According to BEEF-vdW, orthorhombic Al$_3$BP$_3$N in Pmm2 has a mean atomic volume of 15.8 A^3/atom.

At the r²SCAN level, ilmenite CdSnO3 in R-3 (-0.75% uniaxial strain along [11-20]) shows a lowest ω$_{opt}$(Γ) (< 0 if imaginary) of 108.9 1/cm, a mean high-frequency relative permittivity of 4.319 and a zero-frequency electronic refractive index (directional average) of 2.078.

At the HSE06 level, GdAsO4 in I41/amd shows a mean atomic volume of 13.6 A^3/atom.

At the evGW0@PBEsol level, tetragonal InZn$_2$LiO$_4$ in I-42m shows a computed E$_g$^dir of 2.803 eV.

According to MACE-MPA-0 (machine-learned potential), tetragonal SnNiAu in P4/nmm has a lowest ω$_{opt}$(Γ) (< 0 if imaginary) of 50.96 1/cm.

At the r²SCAN level, rhombohedral BiK$_2$CsF$_6$ in R3 shows a mean atomic volume of 21.7 A^3/atom.

At the r²SCAN level, triclinic Nb$_5$TaZr$_2$S$_{12}$ in P1 shows a mean atomic volume of 21.5 A^3/atom.

At the r²SCAN level, rhombohedral GaTi$_2$B$_6$ in R-3m (remark: without LO-TO splitting) shows a highest-frequency Γ mode without LO–TO splitting of 937 1/cm.

At the HISS level, V4LiCuC2 in P-6m2 (on the lattice of V4AuCuC2) shows a computed band gap of 0.00 eV.

At the PET-OMat-S (machine-learned potential) level, cubic barium fluoride in Fm-3m ((110) in-plane biaxial strain of +0.8%) shows a mean atomic volume of 20.9 A^3/atom. In experiments on unstrained BaF2 (Fm-3m), the volume is 19.86 Å³/atom (diffraction).

At the LDA level, ZnCdAl2Cl8 in P1 shows a mean atomic volume of 22.2 A^3/atom.

At the LDA level, H4PbNCl3 in R3 (at 12 GPa) shows a computed E$_g$^dir of 3.448 eV.